| Crystal | Symmetry | System | experiment | Functional | Remark | Result |
|---|---|---|---|---|---|---|
| AuAg | Pmma | - | - | HSE12 | - | computed band gap E_g 0.00 eV |
| A15 Mo3Pt | Pm-3n | - | volume = 15.50 Å³/atom (diffraction) | PET-OMAD-S (machine-learned potential) | - | average volume per atom 15.2 A^3/atom |
| Ga4P2AsSb | P3m1 | +1% uniaxial strain along [1-100] | - | PET-OMat-S (machine-learned potential) | - | strain energy 0.634 meV atom⁻¹; longitudinal stress in uniaxial tension (+) or compression (−) 0.875 GPa |
| ZnRuGa | Pmmm | on the lattice of MgRuGa | - | LDA (VWN) | - | density of states N(E) averaged over approximately E_F ± 0.2 eV 0.524 states/eV per atom; average electron speed at the Fermi level 5.361 10⁵ m/s |
| La3O4I | P4/mmm | on the lattice of La3O4At | - | DFT-r2SCAN | - | lowest optical-branch frequency at the BZ center (negative for an imaginary mode) 32.75 cm^-1; mean clamped-ion dielectric constant 4.268; long-wavelength refractive index n_∞ averaged over polarisation directions 2.066; optical birefringence (extraordinary minus ordinary) -0.144 |
| PbMgSnSe3 | Imm2 | - | - | MACE-MPA-0 (machine-learned potential) | - | formation energy from the elements -0.71 eV per atom |
| AgCuAl2O4 | P-6m2 | - | - | MACE-MPA-0 (machine-learned potential) | - | formation energy from the elements -2.15 eV per atom |
| LuTaSe4 | P2/c | - | - | PET-MAD-S 1.6 (machine-learned potential) | - | average volume per atom 24.4 A^3/atom |
| Mg3NBi | Pm-3m | at 5 GPa | - | DFT-r2SCAN | - | average volume per atom 16.0 A^3/atom |
| Ta2W2Mo | I4mm | +2% uniaxial strain along [100] | - | EAM (force field) | - | average volume per atom 16.7 A^3/atom |
| TaNb2Mo5 | I4/mmm | - | - | DFT-r2SCAN | without LO-TO splitting | highest Γ-point phonon frequency 261 cm^-1 |
| Ba2GaNbO6 | Fm-3m | - | - | DFT-r2SCAN | - | formation energy from the elements -2.94 eV per atom |
| Ag3Tl2BiO6 | C2/m | +1.6% biaxial strain in the (100) plane, other dimensions held | - | DFT-r2SCAN | without LO-TO splitting | highest Γ-point phonon frequency 506 cm^-1 |
| Cd4HgS4Te | Imm2 | +2% biaxial strain in the (001) plane | - | DFT-HSE06 | - | computed E_g^dir 1.177 eV; strain energy 3.199 meV atom⁻¹; direction-averaged in-plane stress σ_ip (positive for tension) 0.928 GPa |
| TiSnS2Se2 | P-3m1 | at 6 GPa | - | r²SCAN+D3(BJ) | without LO-TO splitting | highest Γ-point phonon frequency 383 cm^-1 |
| Nb2Sn | Cmmm | - | - | optB88-vdW | - | average volume per atom 19.5 A^3/atom |
| TlBiSTe | R3m | on the lattice of KBiSTe | - | DFT-PBEsol | without LO-TO splitting | highest Γ-point phonon frequency 171 cm^-1 |
| Sc3AlN4 | C2/m | -0.75% biaxial strain in the (001) plane | - | B3LYP | - | computed band gap E_g 1.77 eV |
| InGaPAs | P3m1 | -1.6% biaxial strain in the (10-10) plane | - | DFT-PBEsol | - | lowest optical-branch frequency at the BZ center (negative for an imaginary mode) 31.78 cm^-1 |
| AlGa3N3As | Cm | - | - | DFT-r2SCAN | - | calculated density 5.369 g/cm3; mean NN distance 2.011 Å; lattice parameter a 12.48 Å; b-axis length 3.358 Å; c 5.829 Å; ∠(a, c) of the conventional cell 116.6 degrees |
| In3Al2P3As2 | Imm2 | -1% biaxial strain in the (001) plane | - | GFN1-xTB (tight binding) | - | average volume per atom 24.4 A^3/atom |
| Zr3SeS | Cmcm | - | - | rVV10 | - | modulus of rigidity (Hill average) 47.77 GPa; Young's modulus (Voigt–Reuss–Hill average) 116.7 GPa; highest Γ-point phonon frequency of the simulation cell 281.3 cm^-1; alloy formation enthalpy from the I4/mmm parent compounds Zr3Se2 and Zr3S2 14.73 meV atom⁻¹; Voigt-Reuss-Hill Poisson ratio ν_VRH 0.221; polycrystalline P-wave velocity 4.723 km/s |
| Rb2LiAsF6 | Fm-3m | - | - | DD-r²SCANH | - | computed E_g^dir 8.602 eV |
| rhombohedral Sb | R-3m | - | - | HSE12s | - | density of states N(E) averaged over approximately E_F ± 0.2 eV 0.053 states/eV per atom |
| copper aluminum telluride (CuAlTe2) | I-42d | -3% biaxial strain in the (100) plane | - | DFT-HSE06 | - | lowest optical-branch frequency at the BZ center (negative for an imaginary mode) 54.38 cm^-1 |
| V3Cu | Pm-3n | - | - | DFT (LDA) | doubtful; without LO-TO splitting | highest Γ-point phonon frequency 294 cm^-1 |
| ScTaC2 | R-3m | - | - | r²SCAN+SOC | - | average volume per atom 11.7 A^3/atom |
| ZnIn3SbTe4 | P1 | - | - | DFT-r2SCAN | - | m_e* 0.11 m_e |
| GeSi3 | P-4m2 | -0.75% biaxial strain in the (001) plane | - | GFN1-xTB (tight binding) | - | average volume per atom 22.4 A^3/atom |
| TiCr3 | Immm | - | - | r²SCAN+rVV10 | - | density of states N(E) averaged over approximately E_F ± 0.2 eV 0.809 states/eV per atom; average electron speed at the Fermi level 3.473 10⁵ m/s |
| PdIn2 | Fm-3m | - | - | DFT-PBEsol | - | density of states N(E) averaged over approximately E_F ± 0.4 eV 0.391 states/eV per atom; modulus of rigidity (Hill average) 26.88 GPa; Young's modulus (Voigt–Reuss–Hill average) 73.46 GPa; c11 124.9 GPa; c12 74.99 GPa; c44 28.24 GPa |
| EuOH | R-3m | -4.5% biaxial strain in the (0001) plane, other dimensions held | - | DFT-PBEsol | - | net magnetization 2.00 μ_B/atom |